Computed values

At the r2SCAN+rVV10 level, CsNaCdSe2 (I-4m2) shows a mean atomic volume of 30.0 Å³ per atom.
According to r2SCAN meta-GGA, AlB3O7Rb2 (P21/c) has a mean atomic volume of 13.5 Å³ per atom.
At the r2SCAN meta-GGA level, CaGeNi (Pnma) shows a mean atomic volume of 17.8 Å³ per atom.
At the r2SCAN+rVV10 level, AuCsSe3 (C2/c) shows a mean atomic volume of 31.1 Å³ per atom. In the lab, AuCsSe3 (C2/c) shows a volume of 31.67 Å³/atom (diffraction).
According to r2SCAN meta-GGA, ZrTc2 (I41/amd) has a mean atomic volume of 17.0 Å³ per atom. In the lab, ZrTc2 (P63/mmc) shows a volume of 17.01 Å³/atom (diffraction).
At the optB86b-vdW level, BeHCO (P-3m1) shows a mean atomic volume of 7.9 Å³ per atom.
According to r2SCAN meta-GGA, I4Lu2O2Zn (P-4m2) has a mean atomic volume of 27.9 Å³ per atom.
According to DFT (PBE), CdLuPd (P-62m) has a mean atomic volume of 21.2 Å³ per atom.
According to r2SCAN meta-GGA, Li4Zn3Ge (P-4m2) has a mean atomic volume of 14.1 Å³ per atom.
According to r2SCAN meta-GGA, H3TaTi (Cmme) has a mean atomic volume of 8.5 Å³ per atom.
According to r2SCAN+rVV10, Cl12SrTa2 (I-42d) has a mean atomic volume of 31.5 Å³ per atom.
At the HSE06+D3 level, AsKZn (Pnma) shows a mean atomic volume of 20.9 Å³ per atom. In experiments on AsKZn (P63/mmc), the volume is 26.43 Å³/atom (diffraction).